First-principles data

| compound | space group | case | functional | remark | highest-frequency Γ mode without LO–TO splitting [cm⁻¹] | experiment |
|---|---|---|---|---|---|---|
| BeMg2Zn2Te5 | R3m | -1.2% uniaxial strain along [1-100] | DFT-PBEsol | without LO-TO splitting | 470 | - |
| NbSe2Cl2 | C2/m | - | PET-OMAD-S+D3(BJ) (machine-learned potential) | doubtful: it relaxed to a cell whose proportions differ from the given one's by over 8%; without LO-TO splitting | 335 | - |
| I₃Rb₂Tl | Immm | +0.75% biaxial strain in the (001) plane | PET-OMat-S (machine-learned potential) | without LO-TO splitting | 72 | - |
| AlAsGa₆Sb₆ | Imm2 | +0.5% uniaxial strain along [100] | DFT-HSE06 | without LO-TO splitting | 329 | - |
| AsCu₃Se₄ | P4̄3m | at 1.5 GPa | DFT-PBEsol | without LO-TO splitting | 228 | - |
| kesterite Ag₂S₄SiZn | - | +1.6% uniaxial strain along [110], other dimensions held | PET-OMat-S (machine-learned potential) | without LO-TO splitting | 465 | - |
| As₂K₃Na₆P | Immm | +3% biaxial strain in the (010) plane | DFT-PBEsol | without LO-TO splitting | 201 | - |
| HfMnAu4 | C2/m | +3% shear strain between [010] and [100] | PET-OMat-S (machine-learned potential) | without LO-TO splitting | 181 | - |
| Ba2BiNbO6 | R-3 | -2% biaxial strain in the (0001) plane | r²SCAN+D3(BJ)-ATM | without LO-TO splitting | 782 | - |
| CsLiSe | P4/nmm | - | DFT (LDA) | without LO-TO splitting | 358 | - |
| Al₂WZn | I4̄m2 | -1% biaxial strain in the (001) plane | DFT-PBEsol | without LO-TO splitting | 377 | - |
| α-nitrogen (N) | - | - | vdW-DF3-opt1 | without LO-TO splitting | 2332 | highest zone-centre phonon 2328 cm⁻¹ (Raman) |